Within HISS, HfAuSi2 in P4/nmm, tetragonal is found to have a frequency of the lowest Γ-point optical mode (negative values denote imaginary frequencies) of -42.18 cm-1.
Within PBEsol+U+SOC, α-UH2O4 is found to have a volume of 10.5 Å³/atom. When UH2O4 (Pbca) is measured, the volume is 12.59 Å³/atom (diffraction).
C16H30Si2 in P-1, triclinic (at 2 GPa) was studied in r²SCAN+D4, where its hole conductivity effective mass (directional harmonic mean) equals 2.553 mₑ.
Within PBEsol, Zr3GeAs in Cmcm is found to have a volume of 20.5 Å³/atom.
PrCuAl3 in I4mm, tetragonal was studied in PBEsol, where its formation energy equals -0.41 eV per atom.
Co5Al4Ge in P4/mmm, tetragonal (spins alternating (110) planes) was studied in PBEsol, where its electronic density of states near the Fermi level (within about 0.4 eV) equals 0.632 states/eV per atom, its largest local magnetic moment (spin contribution) equals 0.000 μB and its relative energy (reference: run with ferromagnetic initial moments) equals 6.01 meV per Co atom.
Within r2SCAN, Zn2SbV3O8 in R-3m (remark: not the ground state) is found to have a volume of 11.3 Å³/atom.
Within HSE06, PdAuAgSn2 in P3m1, trigonal is found to have a theoretical VBM–CBM gap of 0.00 eV.
CrRuIrGa in R3m, rhombohedral (+2% uniaxial strain along [1-100]) was studied in r2SCAN (remark: doubtful: the average over energy may be far from the value at the Fermi level itself, and can even change the other way), where its electronic density of states near the Fermi level (within about 0.4 eV) equals 0.276 states/eV per atom.
Within optB88-vdW, ordered Si0.5Sn0.5 in P-4m2, tetragonal is found to have an electronic density of states near the Fermi level (within about 0.2 eV) of 0.062 states/eV per atom.
NaLiRu2S6 in C2, monoclinic was studied in PBEsol, where its volume equals 18.0 Å³/atom.
FeCo4Pt6Cu in Pmm2 was studied in HSEsol, where its net magnetic moment μ equals 1.17 μB/atom.
Within MACE-MPA-0 (machine-learned potential), Cs2KVBr6 in Fm-3m, cubic is found to have a volume of 38.2 Å³/atom.
LuTaO4 in Cmc2_1, orthorhombic (+3% uniaxial strain along [001]) was studied in LAK, where its hole conductivity effective mass (directional harmonic mean) equals 2.071 mₑ.
full-Heusler TiCo2Sn was studied in WC, where its electronic density of states near the Fermi level (within about 0.2 eV) equals 0.363 states/eV per atom, its mean Fermi velocity ⟨v_F⟩ equals 2.977 10⁵ m/s, its DOS spin polarization near E_F equals 49.91 % and its largest local magnetic moment (spin contribution) equals 0.999 μB. In experiments on TiCo2Sn (Fm-3m), the ordered moment is 1.03 μB (for Co, Moment per Co).
Within MACE-MPA-0 (machine-learned potential), Li4CoSn2S7 in C2 is found to have a frequency of the lowest Γ-point optical mode (negative values denote imaginary frequencies) of 67.28 cm-1.
Within SG4, C16H4Cl4N4 in P-1, triclinic (remark: doubtful) is found to have a hole conductivity effective mass (directional harmonic mean) of 1.435 mₑ.
PtNi7 in P-6m2, hexagonal (+1.2% biaxial strain in the (0001) plane) was studied in MEAM (force field), where its volume equals 11.7 Å³/atom.
Within r2SCAN, Mn3Co4 in I4/mmm, tetragonal is found to have a net magnetic moment μ of 2.24 μB/atom.
Within LDA, InB3N2As2 in Pmm2, orthorhombic (remark: doubtful: it relaxed to a cell whose proportions differ from the given one's by over 8%) is found to have a volume of 14.4 Å³/atom.
YCo2P2 in I4/mmm was studied in PET-OMat-S (machine-learned potential) (remark: without LO-TO splitting), where its highest Γ-point phonon frequency equals 372 cm-1.
Y2CoIr2Au in C2/m, monoclinic was studied in MACE-MPA-0 (machine-learned potential), where its isotropic shear modulus μ (Hill approximation) equals 49.64 GPa, its E_Hill equals 133.4 GPa, its Hill-averaged Poisson ratio equals 0.344, its isotropic aggregate V_P equals 4.090 km/s, its aggregate shear-wave velocity V_S equals 1.994 km/s and its Θ_D (elastic) equals 253.8 K.
A two-dimensional (2D) nanosheet of Sn2ZrS6 was studied in HSEsol, where its theoretical direct band gap equals 2.213 eV.
Within PET-OMAD-S (machine-learned potential), Zr2PdAuGa2 in P-3m1, trigonal (P-3m1 order with 25% unlike pairs) is found to have a volume of 17.3 Å³/atom.
Within PBEsol, Ti6MoAl5 in Cmmm, orthorhombic is found to have a formation energy of -0.33 eV per atom.
MgNa2SnS4 in I-4 was studied in PBEsol, where its second-order elastic constant C13 equals 26.29 GPa, its second-order elastic constant C33 equals 20.22 GPa, its second-order elastic constant C44 equals 14.81 GPa, its Hill-averaged Poisson ratio equals 0.363, its isotropic aggregate V_P equals 3.662 km/s and its aggregate shear-wave velocity V_S equals 1.697 km/s.
Within WC, HfMn3Ga8 in P3m1, trigonal (at 1.5 GPa) is found to have a theoretical VBM–CBM gap of 0.00 eV.
Co2Pt2Ni3 in Cmmm was studied in r²SCAN-L, where its electronic density of states near the Fermi level (within about 0.2 eV) equals 1.004 states/eV per atom, its DOS spin polarization near E_F equals -70.05 % and its largest local magnetic moment (spin contribution) equals 1.904 μB.
Within PBEsol, NaLi2AcSb2 in P-3m1, trigonal is found to have a volume of 25.2 Å³/atom.
Within PBEsol, MgYIr4 in F-43m is found to have a frequency of the lowest Γ-point optical mode (negative values denote imaginary frequencies) of 41.73 cm-1.
Within PET-OMat-S (machine-learned potential), Zr4SnC2Sb in P-6m2, hexagonal is found to have a frequency of the lowest Γ-point optical mode (negative values denote imaginary frequencies) of 68.88 cm-1.
Within PBEsol, SnGe4Si in P3m1, trigonal is found to have a formation energy of 0.06 eV per atom.